Formula & Symmetry & Case & measured & Theory & Result \\
\hline
SiO2 & P6422 & +4.5% uniaxial strain along [1-100], other dimensions held & - & Tersoff (force field) & E$_{strain}$ 13.77 meV per atom; σ (uniaxial, tension positive) 6.850 GPa \\
cubic perovskite lead(II) titanate & - & started as Pmmm & PbTiO3 (P4mm): volume = 12.67 Å³/atom (158 K, diffraction) & r²SCAN & V/N 12.2 Å3/atom \\
HfZrN & Cmmm & - & - & GGA-PBE & near-Fermi-level density of states (DOS, window half-width ≈ 0.2 eV) 0.458 states/eV per atom \\
marcasite-type cobalt diantimonide & - & - & - & GGA-PBE & near-Fermi-level density of states (DOS, window half-width ≈ 0.2 eV) 0.362 states/eV per atom \\